NiN6H12O4 in C2/m by r2SCAN+rVV10 -> volume 7.8 Å³/atom
WC-type NbN in P6̄m2, hexagonal, pressurized to 6 GPa by DFT (PBEsol) -> volume 10.4 Å³/atom; vs lab value: NbN (P-6m2) at ambient pressure: volume = 10.44 Å³/atom (diffraction)
orthorhombic PtSi in Pnma, +2% biaxial strain in the (100) plane by DFT (PBEsol) -> volume 15.2 Å³/atom; vs lab value: unstrained PtSi (Pnma): volume = 14.79 Å³/atom (diffraction)
FeNi in R3̄m, rhombohedral by PET-OMat-S (machine-learned potential) -> volume 11.2 Å³/atom; vs lab value: FeNi (P4/mmm): volume = 11.49 Å³/atom (diffraction)
Ni₂Pd₂Rh₃ in R3m, rhombohedral by MACE-MPA-0 (machine-learned potential) -> volume 13.7 Å³/atom
Ge₃Si in C2/m, monoclinic, -3% equibiaxial strain in (001) by GFN1-xTB (tight binding) -> volume 22.9 Å³/atom
Sr2TiSnO6 in I4/m, +3% uniaxial strain along [110] by rigid-ion Morse (force field) (remark: doubtful) -> volume 12.9 Å³/atom
MoB₄ in Immm, orthorhombic by PET-MAD-S 1.6 (machine-learned potential) -> volume 8.4 Å³/atom
LaCa₂SiP in P4mm, tetragonal by DFT (PBEsol) -> volume 31.5 Å³/atom
Cd₃Mn₃O₈ in C2/m, monoclinic, uniaxially strained by +1.5% along [010] by MACE-MPA-0 (machine-learned potential) -> volume 12.9 Å³/atom
HgCd₅S₆ in Cm, monoclinic, +1.5% equibiaxial strain in (001) by DFT (PBEsol) -> volume 25.3 Å³/atom
Sn₄Cu₃Pt in P2/m, monoclinic, -2% equibiaxial strain in (010) by DFT (PBE) -> volume 19.4 Å³/atom
GaInSTe in Fmmm, orthorhombic, pressurized to 1 GPa by SevenNet-l3i5 (machine-learned potential) -> volume 26.9 Å³/atom
Mg6S5Se in P3m1 by DFT (PBEsol) -> volume 23.1 Å³/atom
Al₄As₃Sb in Amm2, orthorhombic by GFN1-xTB (tight binding) -> volume 22.6 Å³/atom
Ga5Al3Se8 in P3m1, +1% biaxial strain in the (0001) plane by r2SCAN+D3(BJ) -> volume 25.0 Å³/atom
FePt in R3̄m, rhombohedral by EAM (force field) -> volume 12.6 Å³/atom; vs lab value: FePt (P4/mmm): volume = 13.70 Å³/atom (diffraction)
Cd₄Se₃S in Pm3̄m, cubic by RPBE -> volume 23.9 Å³/atom
CoVFeSi2 in Pbcm by DFT (PBE) -> volume 11.8 Å³/atom
MoTiSi₄ in F222, orthorhombic by MACE-MPA-0 (machine-learned potential) -> volume 13.7 Å³/atom
Al₅InSb₆ in P31m, trigonal, +1.2% equibiaxial strain in (101̄0) by DFT (PBE) -> volume 31.7 Å³/atom
InAg₂ in Cm, monoclinic by DFT (PBE) -> volume 19.7 Å³/atom
V₃Ta₂Si₃C in P6₃/mcm, hexagonal by DFT (PBE) -> volume 13.5 Å³/atom
PdCs₂Br₃Cl in Amm2, orthorhombic by SevenNet-l3i5 (machine-learned potential) -> volume 43.3 Å³/atom